GaC5NH5I3 (P-1): calculated and measured properties

Volume
- measured: 18.78 Å³/atom (123 K, diffraction)
- calculated, r2SCAN+rVV10: 18.38 Å³/atom